DFT results

Formula  Symmetry  Case  Functional  Remark  Result  experiment
Sr₂RuNbO₆  I4/m  -  RPBE  -  net moment 0.1 μB per atom  -
NiCuAl₂  P4/mmm  (110) surface, thickness t = 4.1 Å  DFT (LDA)  -  surface energy 1.6 J/m²  -
Heusler VCo₂Sn  -  -  SCAN  doubtful  density of states within about 0.4 eV of the Fermi level 0.573 states/eV per atom; spin polarisation near the Fermi level 95.16 %  -
L10 NiZn  -  (110) surface, thickness t = 11.5 Å  DFT (LDA)  -  surface energy 2.6 J/m²  -
Nb₃CN₂  C2/m  -  DFT (PBEsol)  -  shortest distance between two atoms 2.159 Å  -
ordered W₀.₅Mo₀.₅S₂  Cm  2D form, 2-layer  PBE+D3(BJ)  -  cleavage energy 0.6 J/m²  -
CuPt-ordered GaP₀.₅As₀.₅  -  neutral Ga vacancy (V_Ga) (next to 3 As and 1 P), cell size N_atoms = 28  DFT (PBE)  doubtful: the moment doesn't fit the electron count, so bands are partly filled on this k-mesh  net spin moment of the cell 0.674 μB; largest spin moment on one atom 0.119 μB  -
yttrium tantalate (YTaO₄)  P2₁  -  MACE-MPA-0 (machine-learned potential)  -  shear modulus (Hill average) 76.67 GPa; Young's modulus (Hill average) 197.9 GPa; highest zone-centre vibration of the computed cell 761.5 cm⁻¹; Poisson's ratio (Hill average) 0.290; longitudinal speed of sound in a polycrystal 5.879 km/s; transverse speed of sound in a polycrystal 3.195 km/s  YTaO4 (P2/c): Young's modulus 182 GPa (film, nanoindentation)
CdHgZnSe₃  P3m1  -  hybrid DFT (HSE06)  -  calculated band gap 1.0 eV  -
wurtzite Si₀.₅Ge₀.₅  P6₃mc  -  DFT (r2SCAN)  -  elastic constant C44 51.01 GPa; Poisson's ratio (Hill average) 0.198; longitudinal speed of sound in a polycrystal 6.569 km/s; transverse speed of sound in a polycrystal 4.030 km/s; elastic Debye temperature 477.8 K  -
NaSbTe2  P3m1  (11-20) surface, 10.4 Å film  PET-OMAD-S (machine-learned potential)  doubtful: the cells may differ in a second way, such as a distortion that only some of them made, so their differences needn't come from the stated change  surface energy 0.1 J/m²  -
K2PdBr3Cl  Amm2  -  PET-MAD-S 1.6 (machine-learned potential)  -  energy of mixing from K2PdBr4 and K2PdCl4 in the P4/mmm structure -0.293 meV/atom  -
TiVO₄  Pc  (010) surface, thickness t = 4.6 Å  MACE-MPA-0 (machine-learned potential)  -  surface energy 0.7 J/m²  -
PdNiSi₂  P2₁  (100) surface, thickness t = 9.0 Å  PET-OMat-S (machine-learned potential)  -  surface energy 0.8 J/m²  -
Ga₃PSb₂  I-4m2  (100) surface, thickness t = 8.5 Å  DFT (PBE)  -  ionization potential 4.5 eV  -
ScB₂N₃  C2/m  (100) surface, thickness t = 10.6 Å  DFT (PBE)  doubtful: the gap is so narrow that the bands may be crossed or inverted  calculated band gap 0.1 eV  -